DFT results

[r2SCAN meta-GGA] ZrNi4Al8 (I4/mmm): enthalpy of formation = -0.47 eV atom⁻¹
[r2SCAN meta-GGA] Ni₅PtRh₄ (I4₁/a, no. 88): enthalpy of formation = -0.01 eV atom⁻¹
[GGA-PBE] Cu₂InLa₂ (P4/mbm, no. 127): average volume per atom = 24.6 A^3/atom [measured: volume = 24.39 Å³/atom (diffraction)]
[r2SCAN meta-GGA] NaBaFe4As4 (Cmmm): average volume per atom = 20.6 A^3/atom
[r2SCAN meta-GGA] CaNiGeH (P4/nmm): abs(ΔV/V_empty) on insertion of its H = 7.1 %
[r2SCAN meta-GGA] Ba₃O₆W (Fm3̄m, no. 225): highest Γ-point phonon frequency without LO–TO splitting = 850 cm⁻¹
[GGA-PBE] B₂Fe₅Si (I4/mcm, no. 140): average volume per atom = 9.8 A^3/atom
[r²SCAN+rVV10] Au₂SiTe (P4̄m2, no. 115): average volume per atom = 25.7 A^3/atom
[r²SCAN+D4] BFO (Amm2, no. 38): magnetization M = 0.00 μB per atom
[GGA-PBE] IrSiZr (Pnma, no. 62): average volume per atom = 16.2 A^3/atom
[HSE06 hybrid DFT] I₂Mg₅O₁₂ (R3̄, no. 148): calculated lowest direct bandgap = 4.05 eV
[G0W0 with the Bethe-Salpeter equation (from r²SCAN)] K2Mo3O10 (C2/c): calculated optical energy gap from BSE on top of G0W0 = 3.66 eV, lowest zero-momentum exciton energy EX (G0W0/BSE) = 3.67 eV, calculated exciton binding energy Eb accounted for in the optical band gap = 2.10 eV
[r²SCAN+rVV10] Ag2PbSnS4 (I222): magnetization M = 0.00 μB per atom
[r2SCAN meta-GGA] LiNi7 (Fm-3m): average volume per atom = 10.5 A^3/atom
[r²SCAN+U] CrNbO₄ (Cmcm, no. 63): largest site-resolved magnetic moment = 2.44 μB, μ_0M_s = 0.00 T, energy by which FM order is favored over the best competing order = -3.2 meV per magnetic atom
[r2SCAN meta-GGA] Fe₂MoO₄ (Imm2, no. 44): calculated Eg = 0.11 eV
[r²SCAN+rVV10] Br₆ClHf₂ (C2, no. 5): magnetization M = 0.00 μB per atom
[HSE06 hybrid DFT] Cl₂O₂Rb₂Th (I4/mmm, no. 139): calculated lowest direct bandgap = 5.03 eV, calculated density = 4.72 g/cm3, energy relative to competing phases = 261 meV atom⁻¹
[r²SCAN+rVV10] InKSe₂ (R3̄m, no. 166): calculated density = 4.82 g/cm3, energy relative to competing phases = 45 meV atom⁻¹, E_coh per atom = 3.31 eV atom⁻¹
[DD-r²SCANH with spin-orbit coupling] AgO₃Ta (Cmcm, no. 63): DD-r²SCANH direct–fundamental gap difference Eg,dir − Eg = 0.21 eV
[HSE06 hybrid DFT] K2TaO3F (I4mm): calculated Eg = 3.84 eV
[vdW-DF3-opt2] BrOTl (R3̄m, no. 166): average volume per atom = 20.8 A^3/atom
[GGA-PBE] AuF₈Sn (P1̄, no. 2), spin polarization neglected: calculated density = 4.24 g/cm3, E_coh per atom = 3.14 eV atom⁻¹
[HSE06 hybrid DFT] LuO(OH) (P-421m): average volume per atom = 10.0 A^3/atom